Computed values

Formula & Symmetry & Method & Result & measured \\
\hline
BaCuMg & P4/nmm & r2SCAN+rVV10+SOC & electronic density of states near the Fermi level (within about 0.2 eV) 0.730 states/eV per atom & - \\
Sr2Mn3As2O2 & I-4m2 & DFT (r2SCAN) & electronic density of states near the Fermi level (within about 0.2 eV) 0.270 states/eV per atom; spin polarisation in the vicinity of the Fermi level -14.87 %; maximum spin magnetic moment on a single atom 4.054 Bohr magnetons & Sr2Mn3As2O2 (I4/mmm): ordered moment = 3.4 μB (for Mn in the Mn₂As₂ layers, at 4 K, by neutron diffraction) \\